Compound	Symmetry	Case	experiment	Method	Remark	Result
Pb7S5SeTe	Cm	neutral vacant Pb site (Vac_{Pb}) (site 4 of 7), 42-atom host supercell, chemical potentials taken from the elemental phases	-	optPBE-vdW	doubtful: it includes the strain energy of another functional's geometry	E_f 2.29 eV
AuInBi	R-3m	-	-	GGA-PBEsol	without LO-TO splitting	top zone-centre optical mode 143 cm-1
Zr3TaC2N2	R-3m	(11-20) surface plane, 8.0 Å slab	-	SG4	-	work function φ 2.88 eV
Sc2HfIr9	P4/mmm	neutral Sc vacancy, 24-atom cell, from the pure elements	-	GGA-PBEsol	-	E_f 5.05 eV
VSi2	P3212	Zr substituting for V, 1 in 9	-	MS-PBEl	-	electronic density of states near the Fermi level (within about 0.4 eV) 0.410 states/eV per atom
Fe3Co3Ni2	Fmmm	-	-	MACE-MPA-0 (machine-learned potential)	-	enthalpy of formation -0.01 eV per atom
HfS2 (hafnium(IV) sulfide)	R-3m	2D sheet, 1L nanosheet	-	r2SCAN+D3(BJ)	-	energy of cleavage 0.30 J/m2
Cd2SnSiP4	I-4	-	-	r2SCAN meta-GGA	-	direction-averaged hole mass mh (harmonic mean) 0.319 m_e
ZrTaCo4	F-43m	Ir dopant on a Co site (Ir_{Co}), 1 out of 16	-	MACE-MPA-0 (machine-learned potential)	-	substitution energy E_sub -0.62 eV
SrPd2Ga	P63/mmc	neutral H interstitial, 32-atom cell	-	SOGGA	-	electronic density of states near the Fermi level (within about 0.4 eV) 0.437 states/eV per atom
MgIrGe	P4/nmm	(001) surface plane, 12.3 Å slab	-	HSE06 hybrid DFT	-	calculated energy band gap 0.00 eV
Zr5TiZn4	P4/mmm	-	-	PET-OMAD-S (machine-learned potential)	doubtful: it relaxed to a cell whose proportions differ from the given one's by over 8%	B0 102 GPa
Co2Al5	P63/mmc	neutral vacant Co site (Vac_{Co}) (6-fold site), simulation box of 28 atoms	-	r2SCAN meta-GGA	-	average displacement of first-nearest-neighbor atoms away from the defect site -0.080 Å; max. displacement of host atoms 0.095 Å
BaLa2O4	Fd-3m	Hf dopant on a La site (Hf_{La}), 1 out of 8	-	HSE06 hybrid DFT	-	calculated largest energy gap near the Fermi level 4.503 eV; calculated ε(lowest unoccupied) − ε(highest occupied) 0.000 eV
Fe11Co2Pt2Ni	Pmm2	Ga substituting for Fe (site 5 of 7), 1 in 22	-	GGA-PBEsol	-	electronic density of states near the Fermi level (within about 0.4 eV) 0.874 states/eV per atom; spin polarization P close to the Fermi level -51.38 %; net spin magnetic moment per cell 65.41 Bohr magnetons; max. atomic spin moment ms 2.791 Bohr magnetons
In3Ga5Se4S4	P3m1	I dopant on a Se site (I_{Se}) (site 4 of 4), 1 out of 12	-	r2SCAN+D3(BJ)	-	substitution energy E_sub 1.75 eV
Cr3CoTe8	C2/m	-	-	r2SCAN meta-GGA	-	electronic density of states near the Fermi level (within about 0.4 eV) 0.517 states/eV per atom; spin polarization P close to the Fermi level 9.61 %; max. atomic spin moment ms 3.053 Bohr magnetons
Ba2SrIn	P4mm	neutral Ba-on-In antisite, 32-atom cell	-	r2SCAN meta-GGA	-	average displacement of first-nearest-neighbor atoms away from the defect site 0.326 Å; max. displacement of host atoms 0.353 Å
MnAs2F12	P-1	-	-	HSEsol	-	calculated energy band gap 5.04 eV
ScIrCoIn	F-43m	(110) surface plane, 4.4 Å slab	-	GGA-PBEsol	-	total magnetic moment per atom 0.18 Bohr magnetons per atom
NbCuAl	I4mm	(110) surface plane, 4.1 Å slab	-	HSE06 hybrid DFT	-	calculated energy band gap 0.00 eV
Ba3MgFe2O9	P-3m1	neutral Fe vacancy, 30-atom cell, from the pure elements	-	r2SCAN meta-GGA	doubtful	E_f 8.97 eV
Ba3Sr5Ti8O24	P4/mmm	neutral Ti-on-Sr antisite (site 2 of 4), 40-atom cell, from the pure elements	-	r2SCAN meta-GGA	doubtful: the cell's symmetry or starting geometry may have kept it from a lower structure	E_f 4.28 eV
Au3Ag	P-6m2	-	-	DFT-LDA	-	electronic density of states near the Fermi level (within about 0.2 eV) 0.294 states/eV per atom; avg. Fermi velocity vF 12.68 10⁵ m/s
BaYB12	Fm-3m	neutral vacant Y site (Vac_{Y}), 56-atom host supercell, chemical potentials taken from the elemental phases	-	HSE06 hybrid DFT	doubtful: it includes the strain energy of another functional's geometry	E_f 3.79 eV
CdZn4Te5	Cm	neutral vacant Zn site (Vac_{Zn}) (site 4 of 4), 30-atom host supercell, chemical potentials taken from the elemental phases	-	r2SCAN+D4	doubtful: it includes the strain energy of another functional's geometry	E_f 2.73 eV
inverse Heusler Fe2CoSi	F-43m	-	saturation moment per atom 1.3 μB (polycrystal, 1.8 K, SQUID magnetometry)	r2SCAN meta-GGA	-	total magnetic moment per atom 1.32 Bohr magnetons per atom
Hf5N4	R-3m	Ta dopant on a Hf site (Ta_{Hf}) (site 1 of 3), 1 out of 20	-	HSE06 hybrid DFT	doubtful: the average over energy may be far from the value at the Fermi level itself, and can even change the other way	electronic density of states near the Fermi level (within about 0.4 eV) 0.349 states/eV per atom
Mg2LaY2	Cmcm	(001) surface, 8.2 Å film	-	HSE12s	doubtful: it includes the strain energy of another functional's geometry	specific surface energy 0.91 J/m2
In3GeO6	Cmc21	-	-	DFT-LDA	-	electronic density of states near the Fermi level (within about 0.4 eV) 0.116 states/eV per atom
MgAcReO6	P312	-	-	r2SCAN meta-GGA	-	enthalpy of formation -2.63 eV per atom
In5AlAs2Sb4	P1	-	-	optB86b-vdW	-	calculated ε(lowest unoccupied) − ε(highest occupied) 0.000 eV